| Formula | Symmetry | System | Functional | Remark | Result | experiment |
|---|---|---|---|---|---|---|
| YAuPb | F-43m | - | DFT (r2SCAN) | - | density 10.43 g/cm³; energy above competing phases -97 meV/atom; cohesive energy 4.28 eV/atom; states at Fermi level 0.03 per eV per atom | - |
| Fe5Ge | P-3m1 | - | DFT (r2SCAN) | - | density 8.14 g/cm³; energy above competing phases 5 meV/atom; states at Fermi level 0.60 per eV per atom | - |
| Sc5Hf5Si6 | Amm2 | - | r2SCAN+rVV10 | - | formation energy -0.80 eV per atom | - |
| BaAl11 | I4_1/amd | - | DFT (r2SCAN) | - | formation energy -0.07 eV per atom | - |
| lithium cuprate | C2/m | - | DFT (r2SCAN) | - | largest atomic moment 0.63 μB; magnetisation 0.00 T; lead of parallel spins over the best other order -7 meV per magnetic atom | Li2CuO2 (Immm): ordered moment = 0.92 μB (for Cu, very low temperature), saturation moment per atom = 0.198 μB (single crystal, in a saturating field, 1.45 K, pulsed-field magnetization to 60 T) |
| Co2Ge | Pnma | - | DFT (r2SCAN) | - | mean energy of a set of vacancies 0.52 eV | - |
| BaLaSn | I4/mmm | compare: mixture | BEEF-vdW | - | formation energy in BEEF-vdW -0.592 eV per atom; spread of the formation energy over BEEF-vdW's ensemble 0.095 eV per atom; spread of the energy above the mixture of its competing phases 23 meV per atom; share of the ensemble in which it lies below the mixture of its competing phases 10 % | - |
| K3IrO4 | P2/c | - | DFT (r2SCAN) | - | net magnetic moment 0.00 μB per atom | - |
| Ca3Ga2P4 | C2/c | temperature: 1200 | PET-MAD, by classical dynamics at 300 K | - | linear thermal expansion at 300 K in dynamics under a universal potential 14.3 10⁻⁶/K | - |
| Li2CdSnTe4 | I-4 | - | the study of doping limits (r2SCAN, against HSE06's band edges) | - | n-type doping limit below the conduction-band bottom 0.48 eV; p-type doping limit above the valence-band top 0.54 eV; lower doping limit 0.48 eV | - |
| La10Bi8O27 | P1 | - | G0W0 with spin-orbit coupling | - | calculated band gap 2.61 eV | - |
| strontium gallate | P2_1/c | - | hybrid DFT (HSE06) | - | calculated least direct gap 4.93 eV; calculated band gap with spin-orbit coupling 4.93 eV | SrGa2O4 (phase not stated): optical gap = 4.7 eV (optical absorption) |
| SrAuIn | Pnma | interstitial H | DFT (r2SCAN) | - | binding energy of one added H atom -0.02 eV; volume that one added H atom takes up 2.9 Å³; change of the cell's net moment with one H atom added 0.00 μB | - |
| Tl2HfS3 | P21/m | - | hybrid DFT (HSE06) | - | calculated least direct gap 1.92 eV; calculated band gap with spin-orbit coupling 1.48 eV; density 7.06 g/cm³; energy above competing phases -10 meV/atom | - |
| CdGaSbTe | R3m | (01-18) facet | DFT (r2SCAN) | - | surface energy 0.37 J/m² | - |
| Ag8Ga7BSe8S8 | P1 | (101) facet | DFT (r2SCAN) | - | surface energy 0.36 J/m² | - |
| Ga4Sb3N | P-43m | - | r2SCAN, harmonic | - | lowest optical phonon at Γ (negative if imaginary) by r2SCAN 61 cm⁻¹; highest phonon at Γ without the LO shift by r2SCAN 412 cm⁻¹; lowest phonon among the waves that double the cell (negative if imaginary) by r2SCAN -10 cm⁻¹; most imaginary phonon (negative, or 0 if there is none) by r2SCAN -10 cm⁻¹; top of the phonon spectrum by r2SCAN 431 cm⁻¹ | - |
| LiMg5Ga3 | P6_3/mcm | - | DFT (r2SCAN) | - | formation energy -0.15 eV per atom | - |
| YZr5N4 | C2/m | dilute Ti solute | DFT (r2SCAN) | - | heat of solution of Ti -0.06 eV; heat of solution of Ti at saturation 0.32 eV; change of volume by one atom of Ti -5.3 Å³ | - |
| KGeON | Pca2_1 | - | r2SCAN+rVV10 | - | formation energy -1.22 eV per atom | - |
| Y27SbN26 | Fm-3m | - | r2SCANh | - | density 5.86 g/cm³; energy above competing phases 102 meV/atom | - |
| BaYMg17 | R3m | - | DFT (LDA) | - | bulk modulus 38 GPa | - |
| sulphur trioxide | P2_1/c | - | r2SCAN+rVV10 | - | volume 12.7 Å³ per atom | volume = 13.78 Å³/atom (diffraction) |
| AgCuCdGeSe4 | I-4 | - | r2SCAN+rVV10 | - | shear modulus 17 GPa; Young's modulus 48 GPa | - |
| CrB-type ScSi | Cmcm | - | DFT (r2SCAN) | - | density 3.35 g/cm³; energy above competing phases -78 meV/atom; cohesive energy 5.22 eV/atom; states at Fermi level 0.49 per eV per atom | density = 3.363 g/cm³ (X-ray) |
| terbium pentaphosphide | P2_1/m | - | hybrid DFT (HSE06) | 4f levels left out | calculated least direct gap 1.37 eV; calculated band gap with spin-orbit coupling 0.62 eV | - |
| Ni31Si12 | P321 | S at an interstitial site | DFT (r2SCAN) | - | volume that one added S atom takes up 20.2 Å³; change of the cell's net moment with one S atom added 0.00 μB | - |
| Zr2TiC2 | C2/m | Cl at an interstitial site | DFT (r2SCAN) | with one C atom pushed out of its site, with the framework broken | binding energy of one added Cl atom 1.39 eV | - |
| InGa2AlO6 | C2/c | - | DFT (r2SCAN) | without LO-TO splitting | highest zone-center phonon frequency 764 cm⁻¹ | - |
| EuC2 | I4/mmm | - | DFT (r2SCAN) | - | largest atomic moment 6.57 μB; magnetisation 0.00 T; size of the spin polarisation at Fermi level 0.00 %; lead of parallel spins over the best other order -7 meV per magnetic atom | saturation moment per atom = 2.333 μB (magnetization) |
| Co2Ni3 | I4/mmm | (107) facet | DFT (r2SCAN) | - | surface energy 2.44 J/m² | - |
| Li3BN2 | P42/mnm | - | hybrid DFT (HSE06) | - | calculated least direct gap 5.23 eV | - |